DFT results

[PBEsol] Li2CdIn (F-43m): atomic volume = 18.5 Å³ per atom
[HSE06] CsCl-type yttrium antimonide (Pm-3m, no. 221): atomic volume = 27.3 Å³ per atom [measured: YSb (Fm-3m): volume 29.28 Å³/atom (diffraction)]
[r2SCAN+D3(BJ)] C17H22B10 (P-1), at 0.5 GPa (remark: doubtful: the cell isn't fully relaxed): atomic volume = 8.7 Å³ per atom [measured: C17H22B10 (P-1) at ambient pressure: volume 9.63 Å³/atom (293 K, diffraction)]
[r2SCAN] Sn3GeO8 (Immm), -1.6% biaxial strain in the (001) plane: atomic volume = 11.1 Å³ per atom
[rev-vdW-DF2] arsenic(III) selenide (As2Se3) (C2/m, no. 12): atomic volume = 24.0 Å³ per atom [measured: volume 23.13 Å³/atom (diffraction)]
[PET-OMat-S (machine-learned potential)] indium monoselenide (InSe) (I4/mmm, no. 139), +1% biaxial strain in the (001) plane: atomic volume = 26.0 Å³ per atom
[PBEsol] Ag3Cu3Ti2 (Pmm2, no. 25), -1.2% biaxial strain in the (001) plane: atomic volume = 14.3 Å³ per atom
[r2SCAN+D3(BJ)-ATM] Ti4Si2CN (P-3m1, no. 164): atomic volume = 12.4 Å³ per atom
[MACE-MPA-0 (machine-learned potential)] AlGa5B2N8 (P3m1, no. 156), at 6 GPa: atomic volume = 9.8 Å³ per atom
[PBEsol] FeMnLu3Sb3O14 (R-3m, no. 166) (remark: not the ground state): atomic volume = 12.0 Å³ per atom
[HSE06] Ni2IrWGe2 (P4mm, no. 99): atomic volume = 13.2 Å³ per atom
[PBEsol] IrRhSrGe2 (I-4m2, no. 119), +1% biaxial strain in the (110) plane: atomic volume = 19.0 Å³ per atom